rVV10 predicts that C4H8N10O8 (space group P-1) has a V/N of 9.7 Å3/atom. When it is measured, the volume is 9.79 Å³/atom (296 K, diffraction).

PBEsol predicts that hexagonal Co3Pd (space group P-6m2) has a V/N of 11.6 Å3/atom.

r²SCAN gives K2AuI3Br2 (space group P-1) a V/N of 38.8 Å3/atom.

HSE06 gives TlNa4Cl5 (space group Immm) a V/N of 25.4 Å3/atom.

PET-OMat-S (machine-learned potential) gives tetragonal FeCo5Li2 (space group I4/mmm) (-2.4% strain applied along the [100] axis) a V/N of 11.0 Å3/atom.

PET-OMat-S (machine-learned potential) predicts that rhombohedral KNbO3 (space group R3m) (-1% biaxial strain in the (10-10) plane) has a V/N of 13.6 Å3/atom. Experimentally, unstrained KNbO3 (P4mm) has a volume of 12.98 Å³/atom (diffraction).

GAM gives trigonal BaCuSeO6 (space group P312) a V/N of 14.5 Å3/atom.

r²SCAN predicts that orthorhombic VRh (space group Cmmm) (-1% (001) biaxial strain) has a V/N of 13.3 Å3/atom. As measured, unstrained VRh (P4/mmm) has a volume of 13.58 Å³/atom (diffraction).

MACE-MPA-0 (machine-learned potential) gives orthorhombic Ca2MoO4 (space group Cmce) (at 8 gigapascals) a V/N of 12.9 Å3/atom.

PBEsol predicts that orthorhombic Ti6RhCu (space group Pmmm) has a V/N of 15.3 Å3/atom.

MS-B86bl predicts that trigonal Sc3NiZn2 (space group P-3m1) has a V/N of 17.8 Å3/atom.

r²SCAN gives monoclinic YAgSe2 (space group C2/m) (+3% (100) biaxial strain) a V/N of 27.2 Å3/atom.